Simulation summary

TaMo<sub>3</sub> (space group No. 71), +2% uniaxial strain parallel to [001] | DFT-r2SCAN | maximum distance from Ta to its first-shell neighbors 2.823 Å | mean transverse normal strain -0.619 %
PbHgSe2 (space group I-42d) | DFT (LDA) | mean atomic volume 32 Å³/atom
C<sub>6</sub>H<sub>2</sub>Br<sub>2</sub>N<sub>2</sub>O (space group No. 19), under 2 GPa | HSE06+D3 | unit-cell parameter a 3.934 Å | lattice parameter b 6.398 Å | length of lattice vector c 26.55 Å | calculated density 2.762 g/cc | mean nearest-neighbor separation 1.334 Å | minimum first-shell distance around C 1.079 Å [experimental value: C6H2Br2N2O (P212121): a = 4.098, b = 6.553, c = 26.857 Å (200 K, diffraction, on the paper's own axes)]
CeYNi<sub>2</sub>Bi<sub>2</sub> (space group No. 115) | DFT-r2SCAN | net spin moment 0.2 μB/atom
Bi2TaAsO8 (space group P2/c) | SevenNet-l3i5+D3(BJ) (machine-learned potential) | Hill shear modulus 34.90 GPa | Young's modulus (Voigt–Reuss–Hill average) 95.41 GPa | Poisson's ratio (Hill) 0.367 | polycrystalline longitudinal sound velocity 4.752 km/s | transverse wave speed c<sub>T</sub> in a polycrystalline solid 2.179 km/s | elastic-constant Debye temperature T<sub>D</sub> 295.8 K
Ba3AsClBr2 (space group P4/mmm) | DFT-r2SCAN | E<sub>form</sub> -2.3 eV per atom
Cu<sub>2</sub>Al<sub>3</sub> (space group No. 164), -1.6% (10-10) biaxial strain | DFT-HSE06 | computed E<sub>gap</sub> 0.0 eV
NbTa<sub>5</sub>Mo<sub>6</sub> (space group No. 71), +3.6% shear, axes [001] and [010] | DFT-HSE06 | computed E<sub>gap</sub> 0.0 eV
TaSe<sub>5</sub> (space group No. 63) | rVV10 | mean atomic volume 26 Å³/atom
MgZrAu (space group No. 129) | DFT-PBEsol | K<sub>0</sub> 75 GPa
Ni<sub>8</sub>As<sub>2</sub>P (space group No. 12) | PBEsol+DMFT | largest persistent d-electron local moment in the paramagnet 0.070 Bohr magnetons | highest instantaneous on-site magnetic moment of the d electrons 0.990 Bohr magnetons | mass enhancement factor 1.381
SnGe<sub>4</sub>Se<sub>4</sub>Te (space group No. 160) | rev-vdW-DF2 | computed E<sub>gap</sub> 0.4 eV
Ta<sub>2</sub>Cr<sub>3</sub> (space group No. 139) | DFT-PBEsol | D(E) averaged from about 0.2 eV below to about 0.2 eV above E<sub>F</sub> 0.683 states/eV per atom
C2H6Cd (space group P21/c) | HSE06+BSE | binding energy E<sub>b</sub> of the lowest-energy direct exciton 1.108 eV | energy of the first bright exciton 4.147 eV | refractive index at λ = 589 nm from the Bethe–Salpeter equation 1.979
ScNi<sub>2</sub>TaO<sub>6</sub> (space group No. 146) | CAM-B3LYP | K<sub>0</sub> 197 GPa
MgZr<sub>2</sub>Pt<sub>9</sub> (space group No. 123), +1% (110) biaxial strain | DFT-r2SCAN | D(E) averaged from about 0.4 eV below to about 0.4 eV above E<sub>F</sub> 0.529 states/eV per atom | strain energy E<sub>s</sub> 3.974 meV per atom | mean in-plane stress (negative in compression) 3.878 GPa